With WC, we obtain for YScAsTe (Cm) a calculated E_gap of 0.00 eV.

With DFT-LDA, we obtain for C replacing S in 2H-NbS₂ (sublattice concentration 1/16) (remark: doubtful: it includes the strain energy of another functional's geometry) a substitution energy E_sub of 3.20 eV.

Calculations on I substituting for Te (site 1 of 5) in MgCd2ZnTe4 (C2) (1 in 16) with r2SCAN meta-GGA yield a cell length a of 14.38 Å, a unit-cell edge length b of 6.462 Å, a c-axis length of 12.94 Å, an average bond length at the dopant site (4 nearest neighbors) of 3.036 Å and a lattice volume change on a per-atom basis of 1.929 %.

With r²SCAN+D3(BJ)-ATM, we obtain for Sb replacing Nb in NbCa₅N₄F₂ (#38) (sublattice concentration 1/4) (remark: doubtful: the cells may differ in a second way, such as a distortion that only some of them made, so their differences needn't come from the stated change) a density of states within about 0.4 eV of the Fermi energy of 0.156 states/eV per atom.

Calculations on Pb replacing Ge in Co₇Zr₄Ge₆ (#229) (sublattice concentration 1/12) with optB86b-vdW yield a density of states within about 0.4 eV of the Fermi energy of 0.595 states/eV per atom.

With r²SCAN+rVV10, we obtain for NiIrTiSc (#216) a density of states within about 0.4 eV of the Fermi energy of 0.822 states/eV per atom.

With r2SCAN meta-GGA, we obtain for Y substituting for Sc (site 1 of 2) in CaSc4Se5 (C2/m) (1 in 12) a substitution energy E_sub of -0.35 eV.

Calculations on a slab cut parallel to the (001) plane of CuNb₂ (~9 Å thick, outermost Nb replaced by V) with PBEsol+DMFT yield a calculated E_gap of 0.00 eV.

Calculations on PtHf₃Se₈ (#12) with r²SCAN+D3(BJ) yield a mean atomic volume of 24.5 Å³ per atom.

With HSE06 hybrid DFT, we obtain for the (010) surface of Ga2AlAs3 (Cc) (10.4 Å film) a surface energy γ of 0.62 J/m².

Calculations on MgPd₃ (#69) with HSE06 hybrid DFT yield a density of states within about 0.4 eV of the Fermi energy of 0.394 states/eV per atom.

With DSH, we obtain for NbHf₂ScO₈ (#5) a calculated largest Eg near the Fermi energy of 5.843 eV and a calculated ε(lowest unoccupied) − ε(highest occupied) of 5.843 eV.

With r2SCAN meta-GGA, we obtain for a neutral Al monovacancy in Sn₂Al₃CoSc₃ (#157) (27-atom supercell, elemental reference states) an E_f of 1.98 eV.

With rVV10, we obtain for SnCl₂ (#12) an orientationally averaged effective hole mass (harmonic average) of 1.522 m_e.

Calculations on neutral antisite Ba on the Ga sublattice (site 2 of 5) in Ga₇InBa₂ (#115) (30-atom simulation cell) with r²SCAN+SOC yield a density of states within about 0.4 eV of the Fermi energy of 0.273 states/eV per atom.

Calculations on the Sn₂Ga₃RhY₃ (101̄0) surface (#189) (18.6 Å thick film) with r²SCAN+SOC yield an electron work function of 3.50 eV.

With MACE-MPA-0 (machine-learned potential), we obtain for a neutral B interstitial in LaAg5 (F-43m) (24-atom cell, La-rich) an E_f of 2.01 eV.

Calculations on Si substituting for Sn in Sr2SnO4 (P42/ncm) (1 in 4) with DFT (PBEsol) yield a calculated largest Eg near the Fermi energy of 2.937 eV and a calculated ε(lowest unoccupied) − ε(highest occupied) of 2.937 eV. As measured, undoped Sr2SnO4 (Cmce) has an optical gap of 4.6 eV (roughly, at an unstated temperature, by optical absorption).

With r2SCAN meta-GGA, we obtain for a neutral H interstitial defect in Ga₄Cu₃La (#123) (32-atom simulation cell) a max. displacement of host atoms of 0.082 Å.

Calculations on Cd replacing Mn in FeMnBaAs₂ (#119) (sublattice concentration 1/5) with r2SCAN meta-GGA (remark: doubtful) yield a density of states within about 0.4 eV of the Fermi energy of 0.543 states/eV per atom, a spin polarization near EF of -11.69 % and a total magnetization of the cell of 32.26 μ_B.

With HSE06 hybrid DFT, we obtain for the (111) facet of cubic diamond (C) (H-terminated 6.2 Å slab) a calculated E_gap of 3.70 eV. Measurements on bulk C (diamond, Fd-3m) find a band gap of 5.4 eV (298 K).

Calculations on AlYC (#63) with rMS-RPBEl (remark: doubtful: it includes the strain energy of another functional's geometry) yield a formation energy from the elements of -0.48 eV per atom.

With DFT (PBEsol), we obtain for a neutral H interstitial defect in AlPtIr₂Mo₁₂ (#25) (32-atom supercell, elemental reference states) an E_f of 0.23 eV.

Calculations on S replacing Se in SnCdCuAgSe₄ (#82) (sublattice concentration 1/20) with HSE06 hybrid DFT (remark: doubtful: it includes the strain energy of another functional's geometry) yield a substitution energy E_sub of 0.01 eV.